Calculated properties

hexagonal Ti<sub>2</sub>RhPtGa<sub>2</sub> [P-6m2], (0001)-plane biaxial strain: +2.4% by BLYP => density of states N(E) averaged over approximately E<sub>F</sub> ± 0.2 eV 0.561 states/eV per atom, ΔE vs. the undeformed cell 13.87 meV per atom, mean in-plane stress (negative in compression) 5.750 GPa
GaAl2BAs4 [P3m1] by HSE06 hybrid DFT => formation energy -0.27 eV atom⁻¹
trigonal InScAl<sub>6</sub>N<sub>8</sub> [P3m1] by PET-MAD-S 1.6 (machine-learned potential) => formation energy -1.41 eV atom⁻¹
tetragonal Ba<sub>2</sub>PtH<sub>4</sub> [I4/mmm] by HSE06 hybrid DFT => cell volume per atom 17.5 Å^3/atom
Sc4Se3STe2 [C2], +2% biaxial strain in the (010) plane, other dimensions held by r2SCAN meta-GGA => mean NN distance 2.707 angstrom, minimum first-shell distance around Te 2.925 angstrom, longest Te–X distance (X = first-shell neighbor) 2.961 angstrom
ZnTe (zinc telluride), +0.5% uniaxial strain parallel to [111] by DFT (PBEsol) => lowest optical phonon frequency at Γ (imaginary shown as negative) 179.7 cm⁻¹, average κ<sub>L</sub> at 300 K 21.94 W/(m·K), in-plane (⊥ c) lattice thermal conductivity at 300 K 21.80 W/(m·K), lattice thermal conductivity in the c direction at 300 K 22.22 W/(m·K), directionally averaged lattice thermal conductivity at 300 K without isotope scattering 23.12 W/(m·K) [expt.: unstrained ZnTe (F-43m): thermal conductivity 0.18 W/(cm K) (300 K, lattice part), thermal conductivity 18 W/(m K) (300 K)]
rhombohedral Ti<sub>3</sub>S<sub>3</sub>Se<sub>2</sub>Te [R3], pressure: 2 GPa by HSE06+D3(BJ) => theoretical energy gap 0.00 eV
cubic Cu<sub>3</sub>As (tricopper arsenide) [Pm-3m] by DFT (PBEsol) => lowest optical phonon frequency at Γ (imaginary shown as negative) -108.1 cm⁻¹
tetragonal NbMoN [P4/nmm], (001)-plane biaxial strain: +1% by r2SCAN meta-GGA => a-axis length 3.122 angstrom, c 7.752 angstrom, calculated density 8.918 g cm⁻³, mean NN distance 2.170 angstrom, minimum first-shell distance around N 2.142 angstrom, longest N–X distance (X = first-shell neighbor) 2.265 angstrom [expt.: unstrained NbMoN (P4/nmm): a = 3.095, c = 7.799 Å]
trigonal MgYAg<sub>2</sub>Si<sub>2</sub> [P-3m1] by DFT (PBEsol) => bulk modulus 92 GPa
ZrNbAs2 [P63mc] by SevenNet-l3i5 (machine-learned potential) => lowest optical phonon frequency at Γ (imaginary shown as negative) 74.82 cm⁻¹
BeCu2GeSe2S2 [C2] by B1WC => cell volume per atom 18.2 Å^3/atom
orthorhombic RbSnH [Ama2], lattice parameters set to KSnH values by HSE06 hybrid DFT (remark: without LO-TO splitting) => highest Γ-point phonon frequency 1589 cm⁻¹
monoclinic InGa<sub>2</sub>BPN<sub>3</sub> [Cm] by DFT (PBEsol) => lowest optical phonon frequency at Γ (imaginary shown as negative) -465.2 cm⁻¹
Cu2GaBS4 [I-4], +3% uniaxial strain along [100] by HSE06 hybrid DFT => cell volume per atom 16.7 Å^3/atom
orthorhombic BaSrHf₂O₆ [Imm2] by DFT (PBEsol) => formation energy -3.42 eV atom⁻¹
cubic SbRh<sub>3</sub> [Pm-3m], lattice parameters set to VRh<sub>3</sub> values by SCAN => density of states N(E) averaged over approximately E<sub>F</sub> ± 0.2 eV 0.392 states/eV per atom, average Fermi velocity 4.270 10⁵ m/s
rhombohedral GaAl<sub>2</sub>B<sub>2</sub>N<sub>5</sub> [R3m], (0001)-plane biaxial strain: -2.25% by r2SCAN meta-GGA => ΔE vs. the undeformed cell 16.73 meV per atom, mean in-plane stress (negative in compression) -13.55 GPa
orthorhombic La<sub>2</sub>Ni<sub>2</sub>Al [Immm] by r2SCAN meta-GGA (remark: without LO-TO splitting) => highest Γ-point phonon frequency 270 cm⁻¹
monoclinic V<sub>2</sub>Pd<sub>8</sub>NiRu [C2/m], +2.4% uniaxial strain parallel to [010] by r2SCAN meta-GGA => density of states N(E) averaged over approximately E<sub>F</sub> ± 0.4 eV 1.069 states/eV per atom, ΔE vs. the undeformed cell 4.082 meV per atom, σ<sub>uniaxial</sub> (tensile > 0) 3.723 GPa
tetragonal YCu<sub>3</sub>Ge [P4mm] by HSE06 hybrid DFT => theoretical energy gap 0.00 eV
rhombohedral Sc<sub>2</sub>SeTe<sub>2</sub> [R-3m] by rVV10 (remark: without LO-TO splitting) => highest Γ-point phonon frequency 252 cm⁻¹
tetragonal BaFe<sub>2</sub>C<sub>2</sub> [I4/mmm] by MACE-MPA-0 (machine-learned potential) => G<sub>Hill</sub> 54.51 GPa, Hill Young's modulus E<sub>H</sub> 141.1 GPa, stiffness matrix element C11 251.6 GPa, stiffness matrix element C12 65.86 GPa, stiffness matrix element C13 47.53 GPa, stiffness matrix element C33 207.9 GPa
3R-TaSe2 [R3m], at 6 GPa by HISS => theoretical energy gap 0.00 eV [expt.: TaSe2 (R3m) at ambient pressure: band gap 0 eV (a metal, no gap)]